DFT results

Within DFT-r2SCAN, monoclinic GaIn<sub>3</sub>P<sub>2</sub>Sb<sub>2</sub> (space group C2) ((100) in-plane biaxial strain of +1%) (remark: without LO-TO splitting) is found to have a highest Γ-point phonon frequency of 326 cm^-1.
Within DFT-HSE06, monoclinic NaRbS<sub>4</sub>Sb<sub>2</sub> (space group C2) (remark: without LO-TO splitting) is found to have a highest Γ-point phonon frequency of 347 cm^-1.
In experiments on SiO2 (P3221) at ambient pressure, the highest zone-centre phonon is 1157 cm⁻¹ (1.5 K, infrared reflectivity fit). alpha-quartz silicon dioxide (at 4 GPa) was studied in DFT-PBEsol (remark: without LO-TO splitting), where its highest Γ-point phonon frequency equals 1126 cm^-1.
Within DFT-r2SCAN, Mg2CdZnSe4 (space group P3m1) (remark: without LO-TO splitting) is found to have a highest Γ-point phonon frequency of 321 cm^-1.
Experiment gives YVO4 (I41/amd) a highest zone-centre phonon of 890 cm⁻¹ (spontaneous Raman). Within DFT-PBEsol, orthorhombic yttrium orthovanadate (space group Cmcm) (remark: without LO-TO splitting) is found to have a highest Γ-point phonon frequency of 938 cm^-1.
tetragonal CSi<sub>13</sub> (space group I-4m2) was studied in DFT-r2SCAN (remark: without LO-TO splitting), where its highest Γ-point phonon frequency equals 567 cm^-1.
rhombohedral Pt<sub>2</sub>SiSnZr<sub>2</sub> (space group R3m) was studied in DFT-PBEsol (remark: without LO-TO splitting), where its highest Γ-point phonon frequency equals 281 cm^-1.
Within DFT-HSE06, trigonal Ce<sub>2</sub>N<sub>2</sub>S (space group P-3m1) (lattice parameters set to Ce<sub>2</sub>N<sub>2</sub>Se values) (remark: without LO-TO splitting) is found to have a highest Γ-point phonon frequency of 496 cm^-1.
Within DFT-PBEsol, hexagonal sodium hexafluorohafnate (space group P-62m) (remark: without LO-TO splitting) is found to have a highest Γ-point phonon frequency of 503 cm^-1.
Measurements on SrO (Fm-3m) find a highest zone-centre phonon of 227 cm⁻¹ (infrared dielectric response). Within DFT-PBEsol, SrO (space group P42/mnm) (remark: without LO-TO splitting) is found to have a highest Γ-point phonon frequency of 435 cm^-1.
orthorhombic bismuth diselenide (space group Ibam) was studied in DFT-PBEsol (remark: without LO-TO splitting), where its highest Γ-point phonon frequency equals 160 cm^-1.
Within PET-MAD-S 1.6 (machine-learned potential), trigonal Ag<sub>5</sub>Bi<sub>2</sub>Cs (space group P3m1) (remark: without LO-TO splitting) is found to have a highest Γ-point phonon frequency of 148 cm^-1.
monoclinic vanadium pentafluoride (space group Cc) (at 1 GPa) was studied in MACE-MPA-0+D3(BJ) (machine-learned potential) (remark: doubtful: it relaxed to a cell whose proportions differ from the given one's by over 8%; without LO-TO splitting), where its highest Γ-point phonon frequency equals 788 cm^-1.
cubic Al<sub>3</sub>BN<sub>4</sub> (space group P-43m) (at 4.5 GPa) was studied in DFT-r2SCAN (remark: without LO-TO splitting), where its highest Γ-point phonon frequency equals 801 cm^-1.
Experimentally, RuO2 (rutile, P42/mnm) has a highest zone-centre phonon of 716 cm⁻¹ (single crystal, B2g, highest of Raman-active modes only, Raman scattering). modified-fluorite ruthenium(IV) oxide was studied in MACE-MPA-0 (machine-learned potential) (remark: without LO-TO splitting), where its highest Γ-point phonon frequency equals 529 cm^-1.
As measured, NO2 (Im-3) at ambient pressure has a highest zone-centre phonon of 1724 cm⁻¹ (Raman). triclinic nitrogen dioxide (space group P-1) (at 2 GPa) was studied in HSE06+D3 (remark: without LO-TO splitting), where its highest Γ-point phonon frequency equals 1905 cm^-1.
cubic AlRu<sub>2</sub>Si (space group Fm-3m) (+1% uniaxial strain parallel to [110]) was studied in DFT-r2SCAN (remark: without LO-TO splitting), where its highest Γ-point phonon frequency equals 359 cm^-1.
Within DFT-PBEsol, anti-ThCr2Si2-type BiLa<sub>2</sub>O<sub>2</sub> (remark: without LO-TO splitting) is found to have a highest Γ-point phonon frequency of 434 cm^-1.
Within DFT-PBEsol, L12 CdPt<sub>3</sub> ((001) in-plane biaxial strain of +0.8%) (remark: without LO-TO splitting) is found to have a highest Γ-point phonon frequency of 193 cm^-1.
Within Stillinger-Weber (force field), tetragonal Cd<sub>2</sub>HgTe<sub>4</sub>Zn (space group P-4m2) (remark: without LO-TO splitting) is found to have a highest Γ-point phonon frequency of 258 cm^-1.
orthorhombic BaO<sub>7</sub>Te<sub>2</sub>Zn (space group Ama2) (-3% (001) biaxial strain, out-of-plane dimension fixed) was studied in DFT-HSE06 (remark: without LO-TO splitting), where its highest Γ-point phonon frequency equals 846 cm^-1.
orthorhombic AgBiRb<sub>2</sub> (space group Cmcm) was studied in DFT-PBEsol (remark: without LO-TO splitting), where its highest Γ-point phonon frequency equals 168 cm^-1.
As measured, InAs (zincblende, F-43m) has a highest zone-centre phonon of 217.4 cm⁻¹ (300 K, polarized micro-Raman). tetragonal indium(III) arsenide (space group I4/m) was studied in MACE-MPA-0 (machine-learned potential) (remark: without LO-TO splitting), where its highest Γ-point phonon frequency equals 138 cm^-1.
Ag5Sn (space group P-62m) (-1% biaxial strain in the (0001) plane) was studied in DFT-HSE06 (remark: without LO-TO splitting), where its highest Γ-point phonon frequency equals 152 cm^-1.